According to DFT (PBEsol), Sn2Ge3SiN8 in Cm ((001)-plane biaxial strain: +0.5%) has a d_max from N to its first coordination shell of 2.136 Å and a perpendicular strain ε_⊥ along the (001) normal of -0.205 %. According to SevenNet-l3i5 (machine-learned potential), Hf4CrN5 in I4/m has an elastic stiffness c44 of 74.57 GPa, a polycrystalline Poisson's ratio ν (Hill average) of 0.361, a longitudinal sound speed in the polycrystalline material of 5.362 km s⁻¹, an aggregate shear-wave velocity V_S of 2.503 km s⁻¹ and a Debye temperature Θ_D from the average sound velocity of 372.6 K. At the MACE-MPA-0 (machine-learned potential) level, ScMg2TaO6 in Fm-3m shows a formation energy of -2.64 eV per atom. At the DFT (PBEsol) level, zinc-blende BP in F-43m shows a formation energy of -0.44 eV per atom. Experiment gives it a formation enthalpy of -115.5 kJ/mol (298 K, fluorine combustion calorimetry). At the DFT-LDA level, GeBiSbS4 in I-4m2 shows a volume per atom of 22.7 A^3/atom. According to DFT (PBEsol), GaF3 in R-3c has a theoretical band-gap energy of 4.62 eV. When it is measured, the band gap is 9.8 eV. According to DFT (PBE), CuBr in F-43m (constrained to the CuCl lattice) has a polycrystalline Poisson's ratio ν (Hill average) of 0.480, a longitudinal sound speed in the polycrystalline material of 4.068 km s⁻¹, an aggregate shear-wave velocity V_S of 0.789 km s⁻¹ and a Debye temperature Θ_D from the average sound velocity of 98.74 K. Experiment gives unstrained CuBr (F-43m) a longitudinal speed of sound of 3.33 km/s (single crystal, low temperature, resonant Brillouin scattering) and a Debye temperature of 207 K (300 K). At the DFT (PBEsol) level, SrSe2 in I4/mcm (constrained to the SrS2 lattice) shows a lowest zone-centre optic mode frequency (negative when imaginary) of -45.37 cm⁻¹. According to DFT (PBE), ordered W0.5Mo0.5 in Cmmm (uniaxial strain ε = +0.8% along [001]) has a near-Fermi-level density of states (DOS, window half-width ≈ 0.2 eV) of 0.550 states/eV per atom, an average band velocity magnitude at E_F of 7.608 10⁵ m/s, an E(ε) − E(0) of 1.050 meV atom⁻¹ and an axial stress under uniaxial loading (tensile positive) of 2.536 GPa. According to PBE+D3(BJ), SnHfS4 in P3m1 has a directional harmonic mean hole mass ⟨1/m_h*⟩⁻¹ of 0.909 m_e. At the r2SCAN meta-GGA level, ordered Si0.375Ge0.625 in Pmm2 ((100)-plane biaxial strain: -1.5%) shows a theoretical lowest direct band-gap energy E_dir of 0.653 eV. According to DFT (PBE), a sheet of MoSTe has a theoretical lowest direct band-gap energy E_dir of 1.408 eV. According to r²SCAN+rVV10, Fe3Rh in Fm-3m has a theoretical band-gap energy of 0.00 eV. At the PET-MAD-S 1.6 (machine-learned potential) level, ordered Hf0.5Zr0.5N in P-6m2 ((0001)-plane biaxial strain: -1.2%) shows a volume per atom of 11.5 A^3/atom. According to DFT (PBEsol), Al4AsP3 in P-43m (+1.5% biaxial strain in the (111) plane, other dimensions held) has a lowest zone-centre optic mode frequency (negative when imaginary) of 118.5 cm⁻¹. At the r2SCAN meta-GGA level, Nb2MoN3 in P-6m2 (uniaxial strain ε = -3% along [1-100]) shows a unit-cell edge length a of 2.892 Å, a lattice parameter c of 16.75 Å, a mass density of 8.694 g/cc, a mean nearest-neighbour distance of 2.150 Å, a shortest Nb nearest-neighbour distance of 2.170 Å and a d_max from Nb to its first coordination shell of 2.224 Å. At the PBE+U level, GdMoO4Br in P-1 shows a maximum local spin moment of 6.850 Bohr magnetons. According to DFT (PBE), Mg2Pb in Fm-3m (uniaxial strain ε = +2% along [110]) has a near-Fermi-level density of states (DOS, window half-width ≈ 0.2 eV) of 0.123 states/eV per atom, an E(ε) − E(0) of 1.570 meV atom⁻¹ and an axial stress under uniaxial loading (tensile positive) of 0.896 GPa. According to DFT (PBE), GaSbO4 in P3121 has a mass density of 4.297 g/cc, a mean nearest-neighbour distance of 1.866 Å, a unit-cell edge length a of 5.297 Å, a lattice parameter c of 12.19 Å and a ⟨d⟩ from the Sb site to its 4 NNs of 1.903 Å. In experiments on GaSbO4 (tetragonal, P42/mnm), the density is 6.57 g/cm³. At the rev-vdW-DF2 level, ordered Sn0.5Si0.5O2 in Cmmm ((001)-plane biaxial strain: -1.5%) shows a volume per atom of 10.1 A^3/atom. At the Stillinger-Weber (force field) level, a sheet of ordered W0.5Mo0.5Se2 (ΔL/L_0 = +2.25% along the in-plane direction orthogonal to a shortest lattice vector, other dimensions clamped) (remark: without LO-TO splitting) shows a top zone-centre optical mode of 392 cm⁻¹. According to DFT (PBEsol), WGeSi in C2/m ((010)-plane biaxial strain: -1.2%) has a volume per atom of 13.9 A^3/atom. At the SevenNet-l3i5 (machine-learned potential) level, GaScN2 in P4/mmm shows a formation energy of -0.96 eV per atom. According to DFT (PBE), ordered Hf0.4Ti0.6N in I4/mmm (uniaxial strain ε = +1.2% along [001]) has a unit-cell edge length a of 3.101 Å, a lattice parameter c of 22.14 Å, a mass density of 8.902 g/cc, a mean nearest-neighbour distance of 2.131 Å, a shortest N nearest-neighbour distance of 2.062 Å and a d_max from N to its first coordination shell of 2.379 Å. At the r²SCAN+D3(BJ) level, HfZrSe3Te in P3m1 shows a unit-cell edge length a of 3.815 Å, a lattice parameter c of 12.68 Å, a mass density of 6.590 g/cc, a mean nearest-neighbour distance of 2.711 Å, a shortest Se nearest-neighbour distance of 2.650 Å and a d_max from Se to its first coordination shell of 2.697 Å. At the GFN1-xTB (tight binding) level, Co3PtSi4 in R3 shows a lowest zone-centre optic mode frequency (negative when imaginary) of 92.85 cm⁻¹. At the DFT-LDA level, AgTaO3 in R-3c shows a mass density of 9.588 g/cc, a mean nearest-neighbour distance of 2.046 Å, a unit-cell edge length a of 5.421 Å, a lattice parameter c of 13.75 Å and a ⟨d⟩ from the Ag site to its 3 NNs of 2.302 Å. Experiment gives AgTaO3 (perovskite type) a density of 9.244 g/cm³ (X-ray cell volume). At the WC level, Ni2In-type Co2Ge (external pressure of 6 GPa) shows a theoretical band-gap energy of 0.00 eV. Experimentally, Co2Ge (hexagonal, P63/mmc) at ambient pressure has a band gap of 0 eV (metallic, no gap). At the revPBE level, CdSnO2 in P4/nmm shows a near-Fermi-level density of states (DOS, window half-width ≈ 0.2 eV) of 0.185 states/eV per atom. At the DFT (PBEsol) level, ordered Ta0.5Nb0.5Ru3 in P4/mmm shows a theoretical band-gap energy of 0.00 eV. According to PET-OMat-S+D3(BJ) (machine-learned potential), WS2 in P63/mmc ((0001)-plane biaxial strain: +1%) has an E(ε) − E(0) of 2.942 meV atom⁻¹ and an average in-plane stress (tensile positive) of 2.634 GPa. At the r²SCAN+D3(BJ) level, a sheet of BiSbSe2Te (uniaxial strain of +4% parallel to the shortest primitive vector) shows an E(ε) − E(0) of 8.509 meV atom⁻¹ and a 2D uniaxial stress σ (positive in tension) of 2.230 N/m.